At the HSE level, Al₂Ba₂O₅ (P4/mmm) shows an a of 3.827 Å, a c-axis length of 8.126 Å, a mass density of 5.701 g/cm3, a mean nearest-neighbour (NN) spacing of 2.066 Å, a shortest Ba–X distance (X in the first shell) of 2.705 Å and a maximum first-shell bond length around barium of 2.879 Å.

At the r²SCAN level, In (I4/mmm) (remark: doubtful: the cell's symmetry or starting geometry may have kept it from a lower structure) shows an a of 3.394 Å, a c-axis length of 4.573 Å and a mean nearest-neighbour (NN) spacing of 3.315 Å. In experiments on it, a = 4.594 Å (A6, 293 K).

According to GGA-PBEsol, C6H28N6S6Sn2 (P-1) has an a of 8.864 Å, a length of lattice vector b of 10.63 Å, a c-axis length of 12.10 Å, a mass density of 1.942 g/cm3 and a mean nearest-neighbour (NN) spacing of 1.279 Å.

At the HSE level, chalcopyrite ZnSnAs2 (I-42d) (-0.75% biaxial strain in the (001) plane) shows an a of 5.835 Å, a c-axis length of 11.87 Å, a mass density of 5.489 g/cm3, a mean nearest-neighbour (NN) spacing of 2.509 Å, a shortest As–X distance (X in the first shell) of 2.475 Å and a maximum first-shell bond length around arsenic of 2.611 Å. In experiments on unstrained ZnSnAs2 (chalcopyrite, I-42d), a = 5.851, c = 11.704 Å (298 K) and the density is 5.53 g/cm³ (pycnometric).

According to r²SCAN, VRh (Cmmm) (-1% biaxial strain in the (001) plane) has an a of 5.681 Å, a length of lattice vector b of 6.634 Å, a c-axis length of 2.817 Å, a mass density of 9.626 g/cm3, a mean nearest-neighbour (NN) spacing of 2.471 Å and a shortest Rh–X distance (X in the first shell) of 2.621 Å.

According to r2SCAN+rVV10, HfNbS₃Te (P3m1) (under uniaxial strain of +0.75% in the [1-100] direction) has an a of 3.589 Å, a c-axis length of 12.27 Å, a mass density of 6.033 g/cm3, a mean nearest-neighbour (NN) spacing of 2.565 Å, a shortest Hf–X distance (X in the first shell) of 2.488 Å and a maximum first-shell bond length around hafnium of 2.490 Å.

At the r2SCAN+rVV10 level, Cu2CrSe4 (I-42m) (+1% uniaxial strain along [001]) shows an a of 5.379 Å, a c-axis length of 10.65 Å, a mass density of 5.335 g/cm3, a mean nearest-neighbour (NN) spacing of 2.293 Å, a shortest Cu–X distance (X in the first shell) of 2.363 Å and a maximum first-shell bond length around copper of 2.363 Å.

At the r²SCAN level, C₈HfMo₂TaZr₄ (C2/m) (-1% (001) biaxial strain) shows an a of 11.08 Å, a length of lattice vector b of 6.390 Å, a c-axis length of 6.477 Å, a mass density of 8.926 g/cm3, a mean nearest-neighbour (NN) spacing of 2.250 Å and a shortest Zr–X distance (X in the first shell) of 2.291 Å.

At the r2SCAN+D3(BJ) level, In₄S₂Se₃Te (Pm) (at a pressure of 3 GPa) shows an a of 6.850 Å, a length of lattice vector b of 3.882 Å, a c-axis length of 9.198 Å, a mass density of 6.027 g/cm3, a mean nearest-neighbour (NN) spacing of 2.581 Å and a shortest Se–X distance (X in the first shell) of 2.560 Å.

At the r²SCAN level, hcp Cu (P6₃/mmc) (+1.5% (0001) biaxial strain) shows an a of 2.572 Å, a c-axis length of 4.093 Å, a mass density of 9.002 g/cm3, a mean nearest-neighbour (NN) spacing of 2.528 Å, a shortest Cu–X distance (X in the first shell) of 2.528 Å and a maximum first-shell bond length around copper of 2.572 Å. Experimentally, unstrained Cu (fcc, Fm-3m) has a density of 8.9 g/cm³ (298 K).

At the HSE level, AlAs₂In₅P₄ (P1) (+0.5% (010) biaxial strain) shows an a of 7.231 Å, a length of lattice vector b of 7.197 Å, a c-axis length of 8.034 Å, a mass density of 4.709 g/cm3, a mean nearest-neighbour (NN) spacing of 2.493 Å and a shortest As–X distance (X in the first shell) of 2.472 Å.

At the r²SCAN level, Ge₂Hf₃ (P4/mbm) (at a pressure of 7.5 GPa) shows an a of 7.025 Å, a c-axis length of 3.619 Å, a mass density of 12.66 g/cm3, a mean nearest-neighbour (NN) spacing of 2.656 Å, a shortest Ge–X distance (X in the first shell) of 2.581 Å and a maximum first-shell bond length around germanium of 2.796 Å. Measurements on Ge2Hf3 (U3Si2 type, P4/mbm) at ambient pressure find a = 7.06, c = 3.72 Å.

At the r²SCAN level, Ta3NbW2Ag2 (Pmm2) (at 12 GPa) shows an a of 3.249 Å, a length of lattice vector b of 6.489 Å, a c-axis length of 6.220 Å, a mass density of 15.44 g/cm3, a mean nearest-neighbour (NN) spacing of 2.746 Å and a shortest W–X distance (X in the first shell) of 2.721 Å.

According to r²SCAN, Al₅Mo (P321) has an a of 4.889 Å, a c-axis length of 43.90 Å, a mass density of 4.219 g/cm3, a mean nearest-neighbour (NN) spacing of 2.714 Å and a minimum distance from Mo to any other atom of 2.703 Å. When it is measured, a = 4.933, c = 43.98 Å (diffraction). When Al5Mo (phase not stated) is measured, the density is 3.981 g/cm³ (X-ray).

At the HSE level, F₆LiTiTl (P312) shows an a of 5.274 Å, a c-axis length of 6.092 Å, a mass density of 4.222 g/cm3, a mean nearest-neighbour (NN) spacing of 1.999 Å, a shortest Tl–X distance (X in the first shell) of 2.834 Å and a maximum first-shell bond length around thallium of 2.834 Å.

According to GGA-PBEsol, Mn3P (I-4) has an a of 8.779 Å, a c-axis length of 4.366 Å, a mass density of 7.728 g/cm3 and a mean nearest-neighbour (NN) spacing of 2.234 Å. In experiments on Mn3P (I-4), a = 9.18, c = 4.61 Å (Fe3P type) and the density is 6.7 g/cm³.

According to r²SCAN, La₃Li₂Sn₂ (Immm) has an a of 4.640 Å, a length of lattice vector b of 4.746 Å, a c-axis length of 18.88 Å, a mass density of 5.335 g/cm3, a mean nearest-neighbour (NN) spacing of 2.929 Å and a shortest Sn–X distance (X in the first shell) of 2.735 Å.

At the r²SCAN level, Al₂C₂CrTi₃ (P3m1) shows an a of 3.000 Å, a c-axis length of 13.40 Å, a mass density of 4.349 g/cm3 and a mean nearest-neighbour (NN) spacing of 2.237 Å.

According to GGA-PBEsol, Sr2ZnO2I2 (C2/m) has an a of 11.69 Å, a length of lattice vector b of 4.127 Å, a c-axis length of 8.293 Å, a mass density of 5.197 g/cm3, a mean nearest-neighbour (NN) spacing of 2.411 Å and a conventional unit-cell parameter β of 122.8 degrees.

According to r²SCAN, CsAuHgS2 (Cmme) has an a of 6.830 Å, a length of lattice vector b of 13.72 Å, a c-axis length of 6.308 Å, a mass density of 6.681 g/cm3 and a mean nearest-neighbour (NN) spacing of 2.632 Å.

According to r²SCAN, Hg₃Se₅TeZn₃ (C2/m) has an a of 12.97 Å, a length of lattice vector b of 5.596 Å, a c-axis length of 8.069 Å, a mass density of 7.936 g/cm3, a mean nearest-neighbour (NN) spacing of 2.609 Å and a conventional unit-cell parameter β of 109.4 degrees.

According to HSE06+D3, O (P4₂/mnm) (remark: doubtful: two programs disagree under rVV10) has an a of 4.604 Å, a mean nearest-neighbour (NN) spacing of 1.209 Å, a shortest O–X distance (X in the first shell) of 1.209 Å and a maximum first-shell bond length around oxygen of 1.209 Å.

At the r²SCAN level, Al₂GaIn₃N₆ (Pm) (Pm-ordered, unlike-pair fraction 38%) shows an a of 5.795 Å, a length of lattice vector b of 3.308 Å, a c-axis length of 8.117 Å, a mass density of 5.892 g/cm3 and a mean nearest-neighbour (NN) spacing of 1.964 Å.

At the GGA-PBEsol level, hexagonal beta-CCuNS (under uniaxial strain of -2.4% in the [1-100] direction) shows an a of 3.708 Å, a c-axis length of 10.88 Å, a mass density of 3.061 g/cm3, a mean nearest-neighbour (NN) spacing of 1.468 Å, a shortest N–X distance (X in the first shell) of 1.175 Å and a maximum first-shell bond length around nitrogen of 1.175 Å. Measurements on unstrained CCuNS (P63mc) find a = 3.85, c = 10.938 Å. Measurements on unstrained CCuNS (phase not stated) find a density of 2.85 g/cm³ (described as amorphous powder).

According to r2SCAN+D3(BJ), O₂Se (P4₂/mbc) has an a of 8.289 Å, a c-axis length of 5.069 Å and a mass density of 4.232 g/cm3. In the lab, it shows a = 8.322, c = 5.054 Å (139 K, diffraction) and a density of 4.161 g/cm³ (downeyite, X-ray).

At the r2SCAN+D3(BJ) level, HfSe2 (R-3m) shows an a of 3.746 Å, a c-axis length of 19.04 Å, a mass density of 7.242 g/cm3 and a mean nearest-neighbour (NN) spacing of 2.663 Å. In experiments on HfSe2 (P-3m1), the density is 7.46 g/cm³.

At the HSE level, AgLuMo₂O₈ (P-3m1) (at a pressure of 10 GPa) shows an a of 5.798 Å, a c-axis length of 6.034 Å, a mass density of 5.698 g/cm3, a mean nearest-neighbour (NN) spacing of 1.823 Å, a shortest Ag–X distance (X in the first shell) of 2.400 Å and a maximum first-shell bond length around silver of 2.400 Å.

According to r²SCAN, Ni₃SnZn₂ (P-3m1) has an a of 4.161 Å, a c-axis length of 5.155 Å, a mass density of 9.141 g/cm3, a mean nearest-neighbour (NN) spacing of 2.485 Å, a shortest Sn–X distance (X in the first shell) of 2.567 Å and a maximum first-shell bond length around tin of 2.577 Å.

At the HSE level, MgCd6S7 (R3m) shows an a of 4.147 Å, a c-axis length of 70.83 Å, a mass density of 4.360 g/cm3 and a mean nearest-neighbour (NN) spacing of 2.526 Å.

At the r²SCAN level, OVZr₃ (Cmcm) (magnetic moments reversed on every other (001) plane) shows an a of 3.305 Å, a length of lattice vector b of 11.61 Å, a c-axis length of 8.987 Å, a mass density of 6.559 g/cm3 and a mean nearest-neighbour (NN) spacing of 2.418 Å.

At the HSE level, AlGaIn₃N₅ (R3m) shows an a of 3.365 Å, a c-axis length of 41.59 Å, a mass density of 6.243 g/cm3, a mean nearest-neighbour (NN) spacing of 2.016 Å, a shortest Ga–X distance (X in the first shell) of 1.921 Å and a maximum first-shell bond length around gallium of 2.036 Å.

According to GGA-PBEsol, Ti5In (Cmmm) has an a of 4.090 Å, a length of lattice vector b of 12.49 Å, a c-axis length of 4.049 Å, a mass density of 5.688 g/cm3 and a mean nearest-neighbour (NN) spacing of 2.838 Å.